Simulation summary

- Pd3Rb2Se4 in Fddd, +1% [010] uniaxial strain: DFT-r2SCAN calculated E_gap 1.10 eV
- rocksalt ScN: DFT-PBEsol density of states N(E) averaged over approximately E_F ± 0.2 eV 0.029 states/eV per atom, shear modulus (VRH average) 167.7 GPa, polycrystalline Young's modulus (Hill) 399.1 GPa, C11 431.1 GPa, C12 106.1 GPa, C44 171.2 GPa
- Fe2Ti4O in C2/m, +1% isotropic strain within the (001) plane: PET-OMAD-S (machine-learned potential) ΔE vs. the undeformed cell 2.080 meV/atom, mean in-plane stress σ_∥ (positive = tensile) 2.781 GPa
- GaIn4P5 in Imm2, -3.6% [001] uniaxial strain: DFT-r2SCAN average electron effective mass 0.09 m₀
- 4H-SiC, -2% [11-20] uniaxial strain: GFN1-xTB (tight binding) (remark: without LO-TO splitting) top zone-centre optical mode 766 cm^-1 [observed: unstrained SiC (3-layer polytype, F-43m): highest zone-centre phonon 795 cm⁻¹ (Raman)]
- C15 ScAl2 in Fd-3m, +4.5% biaxial strain in the (001) plane, other dimensions held: DFT-r2SCAN lowest zone-centre optic mode frequency (negative when imaginary) 149.6 cm^-1
- TiPbLiH6 in F-43m, -2% isotropic strain within the (001) plane: DFT-PBE density of states N(E) averaged over approximately E_F ± 0.2 eV 0.409 states/eV per atom, highest spin moment of any atom 0.230 μ_B, ΔE vs. the undeformed cell 2.144 meV/atom, mean in-plane stress σ_∥ (positive = tensile) -1.565 GPa
- B3Sb2As in Imm2: DFT-PBEsol average electron effective mass 0.30 m₀